Y6Sb3As2Te (space group C2/m)
functional: r2SCAN+rVV10
plasma energy ħω_p: 3.07 eV
r.m.s. Fermi speed: 7.34 ×10⁵ m/s
electrical resistivity times electron MFP: 38.8 ×10⁻¹⁶ Ω m²
lowest plasma frequency ω_p: 2.89 eV
maximum plasma energy ħω_p: 3.23 eV
product of resistivity and electron mean free path along the most favourable axis: 35.2 ×10⁻¹⁶ Ω m²

Ba2SrMg3 (space group P4/mmm)
functional: r2SCAN
plasma energy ħω_p: 3.69 eV
r.m.s. Fermi speed: 5.32 ×10⁵ m/s
electrical resistivity times electron MFP: 20.1 ×10⁻¹⁶ Ω m²
lowest plasma frequency ω_p: 3.36 eV
maximum plasma energy ħω_p: 3.84 eV
product of resistivity and electron mean free path along the most favourable axis: 18.1 ×10⁻¹⁶ Ω m²

Mg2Rh2In3 (space group C2/m)
functional: r2SCAN
plasma energy ħω_p: 4.62 eV
r.m.s. Fermi speed: 6.78 ×10⁵ m/s
electrical resistivity times electron MFP: 16.5 ×10⁻¹⁶ Ω m²
lowest plasma frequency ω_p: 3.51 eV
maximum plasma energy ħω_p: 5.12 eV
product of resistivity and electron mean free path along the most favourable axis: 13.8 ×10⁻¹⁶ Ω m²

Hf5O2 (space group C2/c)
functional: r2SCAN
plasma energy ħω_p: 1.98 eV
r.m.s. Fermi speed: 3.07 ×10⁵ m/s
electrical resistivity times electron MFP: 40.9 ×10⁻¹⁶ Ω m²
lowest plasma frequency ω_p: 1.68 eV
maximum plasma energy ħω_p: 2.43 eV
product of resistivity and electron mean free path along the most favourable axis: 27.3 ×10⁻¹⁶ Ω m²

Y2CoRhB2N2 (space group P-4m2)
functional: r2SCAN
plasma energy ħω_p: 2.99 eV
r.m.s. Fermi speed: 4.72 ×10⁵ m/s
electrical resistivity times electron MFP: 27.6 ×10⁻¹⁶ Ω m²
lowest plasma frequency ω_p: 2.84 eV
maximum plasma energy ħω_p: 3.07 eV
product of resistivity and electron mean free path along the most favourable axis: 24.5 ×10⁻¹⁶ Ω m²

TiNb4B6 (space group Cmmm)
functional: r2SCAN
plasma energy ħω_p: 4.16 eV
r.m.s. Fermi speed: 5.93 ×10⁵ m/s
electrical resistivity times electron MFP: 17.7 ×10⁻¹⁶ Ω m²
lowest plasma frequency ω_p: 4.00 eV
maximum plasma energy ħω_p: 4.46 eV
product of resistivity and electron mean free path along the most favourable axis: 15.5 ×10⁻¹⁶ Ω m²

CaCu5-type SrCu5
functional: r2SCAN
plasma energy ħω_p: 5.88 eV
r.m.s. Fermi speed: 6.71 ×10⁵ m/s
electrical resistivity times electron MFP: 11.0 ×10⁻¹⁶ Ω m²
lowest plasma frequency ω_p: 4.94 eV
maximum plasma energy ħω_p: 7.42 eV
product of resistivity and electron mean free path along the most favourable axis: 7.29 ×10⁻¹⁶ Ω m²

PdAu3Bi4 (space group Pmm2)
functional: r2SCAN
plasma energy ħω_p: 6.59 eV
r.m.s. Fermi speed: 9.21 ×10⁵ m/s
electrical resistivity times electron MFP: 10.9 ×10⁻¹⁶ Ω m²
lowest plasma frequency ω_p: 5.10 eV
maximum plasma energy ħω_p: 7.39 eV
product of resistivity and electron mean free path along the most favourable axis: 9.04 ×10⁻¹⁶ Ω m²

Li (space group Fm-3m)
functional: r2SCAN
plasma energy ħω_p: 6.89 eV
r.m.s. Fermi speed: 9.01 ×10⁵ m/s
electrical resistivity times electron MFP: 9.63 ×10⁻¹⁶ Ω m²
measured: Li (Im-3m): plasma energy 6.4 eV (Drude fit to optical data)

BaPd6In12 (space group R-3m)
functional: r2SCAN
plasma energy ħω_p: 3.49 eV
r.m.s. Fermi speed: 4.82 ×10⁵ m/s
electrical resistivity times electron MFP: 22.2 ×10⁻¹⁶ Ω m²
lowest plasma frequency ω_p: 3.30 eV
maximum plasma energy ħω_p: 3.58 eV
product of resistivity and electron mean free path along the most favourable axis: 21.5 ×10⁻¹⁶ Ω m²

Mg8Rh2Ga (space group C2/m)
functional: r2SCAN
plasma energy ħω_p: 3.89 eV
r.m.s. Fermi speed: 5.80 ×10⁵ m/s
electrical resistivity times electron MFP: 20.4 ×10⁻¹⁶ Ω m²
lowest plasma frequency ω_p: 3.50 eV
maximum plasma energy ħω_p: 4.14 eV
product of resistivity and electron mean free path along the most favourable axis: 18.5 ×10⁻¹⁶ Ω m²

ScHfGa2 (space group Amm2)
functional: r2SCAN
plasma energy ħω_p: 3.82 eV
r.m.s. Fermi speed: 4.18 ×10⁵ m/s
electrical resistivity times electron MFP: 14.6 ×10⁻¹⁶ Ω m²
lowest plasma frequency ω_p: 2.59 eV
maximum plasma energy ħω_p: 4.96 eV
product of resistivity and electron mean free path along the most favourable axis: 8.54 ×10⁻¹⁶ Ω m²

sudburyite (PdSb)
functional: r2SCAN
plasma energy ħω_p: 6.96 eV
r.m.s. Fermi speed: 9.72 ×10⁵ m/s
electrical resistivity times electron MFP: 10.4 ×10⁻¹⁶ Ω m²
lowest plasma frequency ω_p: 6.89 eV
maximum plasma energy ħω_p: 7.08 eV
product of resistivity and electron mean free path along the most favourable axis: 10.3 ×10⁻¹⁶ Ω m²

La7Ni16 (space group I-42m)
functional: r2SCAN
plasma energy ħω_p: 1.68 eV
r.m.s. Fermi speed: 1.74 ×10⁵ m/s
electrical resistivity times electron MFP: 33.2 ×10⁻¹⁶ Ω m²

Y2Co3NiP4 (space group P-4m2)
functional: r2SCAN
plasma energy ħω_p: 4.05 eV
r.m.s. Fermi speed: 5.18 ×10⁵ m/s
electrical resistivity times electron MFP: 16.0 ×10⁻¹⁶ Ω m²
lowest plasma frequency ω_p: 1.96 eV
maximum plasma energy ħω_p: 4.76 eV
product of resistivity and electron mean free path along the most favourable axis: 11.7 ×10⁻¹⁶ Ω m²

Ba3Sn13 (space group Amm2)
functional: r2SCAN
plasma energy ħω_p: 4.17 eV
r.m.s. Fermi speed: 6.77 ×10⁵ m/s
electrical resistivity times electron MFP: 22.0 ×10⁻¹⁶ Ω m²
lowest plasma frequency ω_p: 2.00 eV
maximum plasma energy ħω_p: 6.36 eV
product of resistivity and electron mean free path along the most favourable axis: 10.8 ×10⁻¹⁶ Ω m²

Fe2CuAl (space group I4/mmm)
functional: r2SCAN
plasma energy ħω_p: 6.14 eV
r.m.s. Fermi speed: 7.23 ×10⁵ m/s
electrical resistivity times electron MFP: 11.1 ×10⁻¹⁶ Ω m²
lowest plasma frequency ω_p: 5.92 eV
maximum plasma energy ħω_p: 6.57 eV
product of resistivity and electron mean free path along the most favourable axis: 11.1 ×10⁻¹⁶ Ω m²

Pd6Ge2P (space group P-62m)
functional: r2SCAN
plasma energy ħω_p: 4.29 eV
r.m.s. Fermi speed: 7.83 ×10⁵ m/s
electrical resistivity times electron MFP: 21.5 ×10⁻¹⁶ Ω m²
lowest plasma frequency ω_p: 3.92 eV
maximum plasma energy ħω_p: 4.46 eV
product of resistivity and electron mean free path along the most favourable axis: 19.3 ×10⁻¹⁶ Ω m²

Mg14NiZn (space group Amm2)
functional: r2SCAN
plasma energy ħω_p: 5.26 eV
r.m.s. Fermi speed: 8.11 ×10⁵ m/s
electrical resistivity times electron MFP: 15.2 ×10⁻¹⁶ Ω m²
lowest plasma frequency ω_p: 5.12 eV
maximum plasma energy ħω_p: 5.42 eV
product of resistivity and electron mean free path along the most favourable axis: 14.2 ×10⁻¹⁶ Ω m²

ScMgNi10 (space group Pmmm)
functional: r2SCAN
plasma energy ħω_p: 4.33 eV
r.m.s. Fermi speed: 3.36 ×10⁵ m/s
electrical resistivity times electron MFP: 10.3 ×10⁻¹⁶ Ω m²
lowest plasma frequency ω_p: 4.05 eV
maximum plasma energy ħω_p: 4.59 eV
product of resistivity and electron mean free path along the most favourable axis: 8.34 ×10⁻¹⁶ Ω m²

Rb4Pu3SnTe8 (space group R-3m)
functional: r2SCAN+rVV10
plasma energy ħω_p: 0.56 eV
r.m.s. Fermi speed: 0.77 ×10⁵ m/s
electrical resistivity times electron MFP: 134 ×10⁻¹⁶ Ω m²
lowest plasma frequency ω_p: 0.07 eV
maximum plasma energy ħω_p: 0.68 eV
product of resistivity and electron mean free path along the most favourable axis: 90.2 ×10⁻¹⁶ Ω m²

Y3Co7Cu2 (space group R-3m)
functional: r2SCAN
plasma energy ħω_p: 3.41 eV
r.m.s. Fermi speed: 3.82 ×10⁵ m/s
electrical resistivity times electron MFP: 18.0 ×10⁻¹⁶ Ω m²
lowest plasma frequency ω_p: 3.35 eV
maximum plasma energy ħω_p: 3.53 eV
product of resistivity and electron mean free path along the most favourable axis: 17.0 ×10⁻¹⁶ Ω m²

Sr2CaPt4Zn3 (space group P-4m2)
functional: r2SCAN
plasma energy ħω_p: 3.79 eV
r.m.s. Fermi speed: 5.18 ×10⁵ m/s
electrical resistivity times electron MFP: 21.7 ×10⁻¹⁶ Ω m²
lowest plasma frequency ω_p: 3.76 eV
maximum plasma energy ħω_p: 3.85 eV
product of resistivity and electron mean free path along the most favourable axis: 19.8 ×10⁻¹⁶ Ω m²

Ta3WB4 (space group Amm2)
functional: r2SCAN
plasma energy ħω_p: 5.26 eV
r.m.s. Fermi speed: 6.54 ×10⁵ m/s
electrical resistivity times electron MFP: 12.0 ×10⁻¹⁶ Ω m²
lowest plasma frequency ω_p: 4.60 eV
maximum plasma energy ħω_p: 5.75 eV
product of resistivity and electron mean free path along the most favourable axis: 10.2 ×10⁻¹⁶ Ω m²